Within r²SCAN, MgTaRu2 [Fm-3m] is found to have a volume per atom of 15.1 Å³ per atom.
Within r²SCAN+D3(BJ), C7H5P [Pc, No. 7] is found to have a volume per atom of 11.9 Å³ per atom.
Within r²SCAN+rVV10, Pd2Mg2TeSeO12 [C2, No. 5] is found to have a volume per atom of 10.7 Å³ per atom.
Within r²SCAN, NbRb2Cl6 [Fm-3m, No. 225] is found to have a volume per atom of 28.1 Å³ per atom.
Within rVV10, C2H2N6O4 [P21/c, No. 14] (external pressure of 1.5 GPa) is found to have a volume per atom of 10.1 Å³ per atom. Experimentally, C2H2N6O4 (P21/c) at ambient pressure has a volume of 11.47 Å³/atom (293 K, diffraction).
InCd2AgSe4 [I-42m, No. 121] was studied in HSE, where its volume per atom equals 28.7 Å³ per atom.
Within GGA-PBEsol, AlAu3Sr2Ge4 [P-4m2, No. 115] (under uniaxial strain of -0.8% in the [001] direction) is found to have a volume per atom of 20.8 Å³ per atom.
Within PBEsol+SOC, Al3PtTa2 [R-3m, No. 166] is found to have a volume per atom of 15.3 Å³ per atom.
Within r²SCAN, AlIn2PAs2 [Pm, No. 6] (under uniaxial strain of -1% in the [001] direction) is found to have a volume per atom of 25.5 Å³ per atom.
cadmium sulphide (CdS) [Cmcm, No. 63] was studied in r²SCAN+rVV10, where its volume per atom equals 21.6 Å³ per atom. Experimentally, CdS (F-43m) has a volume of 24.81 Å³/atom (diffraction).
ordered Cd0.5Zn0.5Te [P-4m2, No. 115] (under uniaxial strain of +3% in the [110] direction) was studied in Stillinger-Weber (force field), where its volume per atom equals 31.3 Å³ per atom.
HgFr4P2 [R-3m, No. 166] was studied in PET-MAD-S 1.6 (machine-learned potential), where its volume per atom equals 45.1 Å³ per atom.
Within r²SCAN, Bi2NiCoZr2 [P-4m2, No. 115] is found to have a volume per atom of 20.0 Å³ per atom.
Within GGA-PBEsol, SnPtRhSc [I-4m2, No. 119] (+1.5% (110) biaxial strain) is found to have a volume per atom of 16.9 Å³ per atom.
Within rev-vdW-DF2, Pt2HfSe6 [C2/m, No. 12] is found to have a volume per atom of 22.7 Å³ per atom.
Within r²SCAN+rVV10, Pt4Au3Sn [I4/mmm] is found to have a volume per atom of 16.4 Å³ per atom.
PdNiGe2 [P21/m] (-2.4% uniaxial strain along [001]) was studied in rev-vdW-DF2, where its volume per atom equals 15.2 Å³ per atom.
Within r²SCAN, CaSrNaKI6 [R3, No. 146] is found to have a volume per atom of 43.9 Å³ per atom.
Within r²SCAN, TiTa2SiC4 [R3m] is found to have a volume per atom of 10.3 Å³ per atom.
Within GGA-PBEsol, FeCo4Ni8 [C2/m] (at 8 GPa) is found to have a volume per atom of 10.1 Å³ per atom.
TaGe [Immm, No. 71] was studied in r²SCAN, where its volume per atom equals 17.4 Å³ per atom.
C6H4BrNO [P21] (at 1 GPa) was studied in r²SCAN+D3(BJ), where its volume per atom equals 10.9 Å³ per atom. When C6H4BrNO (P21) at ambient pressure is measured, the volume is 11.84 Å³/atom (100 K, diffraction).
Within MACE-MPA-0 (machine-learned potential), Co3PdTe8 [C2/m] is found to have a volume per atom of 24.1 Å³ per atom.
Within MS-B86bl, Ni7Re [P-6m2, No. 187] is found to have a volume per atom of 10.9 Å³ per atom.